r²SCAN gives trigonal BaSrCaN<sub>2</sub> (P3m1, trigonal) a volume of 21.9 Å³/atom.

r²SCAN gives cubic NaBaRhH<sub>6</sub> (F-43m, cubic) a density of 3.80 g/cm³, an energy above competing phases of -25 meV/atom and a cohesive energy of 3.07 eV/atom.

r²SCAN predicts that orthorhombic GdThPd<sub>2</sub> (Amm2, orthorhombic) has a net moment of 1.88 μB/atom.

r2SCAN+U gives monoclinic Rb<sub>2</sub>VO<sub>3</sub> (C2/m, monoclinic) a volume of 19.6 Å³/atom.

HSEsol gives monoclinic Ba<sub>3</sub>Bi<sub>2</sub>Si<sub>3</sub>O<sub>12</sub> (P2<sub>1</sub>/m, monoclinic) a net moment of 0.00 μB/atom.

r2SCAN+rVV10 gives Cs2LiAsS4 (Fddd) a calculated least direct gap of 2.38 eV.

r2SCAN+U gives monoclinic Cs<sub>3</sub>Mn<sub>5</sub>O<sub>12</sub> (Pm, monoclinic) (remark: the magnetic order is undecided) a net moment of 0.00 μB/atom.

GGA-PBE gives tetragonal LuCoGa<sub>5</sub> (P4/mmm, tetragonal) a net moment of 0.00 μB/atom.

r²SCAN gives hexagonal Y<sub>3</sub>FePd<sub>2</sub>Al<sub>3</sub> (P-62m, hexagonal) a largest atomic moment of 2.52 μB, a magnetisation of 0.00 T, a size of the spin polarisation at Fermi level of 0.0 % and a lead of parallel spins over the best other order of -36.1 meV per magnetic atom.

r2SCAN+U predicts that tetragonal Mn<sub>2</sub>NF (I-42d, tetragonal) has an energy of formation of -1.17 eV/atom.

r2SCAN+rVV10 predicts that tetragonal BaAuTeF (P4/nmm, tetragonal) has an energy above competing phases of 55 meV/atom.

r²SCAN predicts that LaNpF6 (Amm2) has a density of 7.50 g/cm³, an energy above competing phases of 47 meV/atom and a cohesive energy of 6.01 eV/atom.

r²SCAN gives monoclinic ZrIr<sub>2</sub>H<sub>7</sub> (C2, monoclinic) an energy of formation of -0.19 eV/atom.

r²SCAN predicts that monoclinic Al<sub>2</sub>SiO<sub>5</sub> (P2<sub>1</sub>/m, monoclinic) has a shear modulus of 72.4 GPa and a Young's modulus of 184 GPa. Experiment gives Al2SiO5 (sillimanite, Pnma) a shear modulus of 91.5 GPa (298 K, Voigt-Reuss-Hill average) and a Young's modulus of 235.9 GPa.

GGA-PBE predicts that rhombohedral Li<sub>3</sub>Ho<sub>2</sub>Bi<sub>3</sub> (R-3m, rhombohedral) has an energy of formation of -0.71 eV/atom.

PBEsol+DMFT at 600 K, paramagnetic gives brannerite-type manganese(II) metavanadate (C2/m, monoclinic) (double counting: following, kelvin: 600) a paramagnet's gap by DMFT of 1.9 eV, a paramagnet's largest lasting local moment along one axis by DMFT of 4.7 μB and a largest instantaneous local moment along one axis by DMFT of 4.76 μB. Measurements on MnV2O6 (C2/m) find a band gap of 1.31 eV (powder, diffuse reflectance).